Simulation summary

face-centered cubic ruthenium by GGA-PBEsol -> mean atomic volume 13 Å3/atom [expt.: Ru (P63/mmc): volume = 13.55 Å³/atom (diffraction)]
Sc2GeHfO7 in Cm by vdW-DF-cx -> mean atomic volume 13 Å3/atom
Ti-Au-Cu compound TiAuCu2 in P4/mmm, -2% isotropic strain within the (001) plane by GGA-PBEsol -> mean atomic volume 14 Å3/atom
InAlAsSb in R3m by PBE+D3(BJ) -> mean atomic volume 29 Å3/atom
LiNbS3 in R-3, +0.75% uniaxial strain along [1-100] by GGA-PBEsol -> mean atomic volume 19 Å3/atom
Ag-In-Sn compound Ag6InSn in Pmm2, +1.5% isotropic strain within the (100) plane by CHGNet 0.3.0 (machine-learned potential) -> mean atomic volume 20 Å3/atom
InAl2Bi3 in P3m1 by rVV10 -> mean atomic volume 28 Å3/atom
B4 zinc oxide by r2SCAN meta-GGA -> mean atomic volume 12 Å3/atom [expt.: volume = 11.90 Å³/atom (293 K, diffraction)]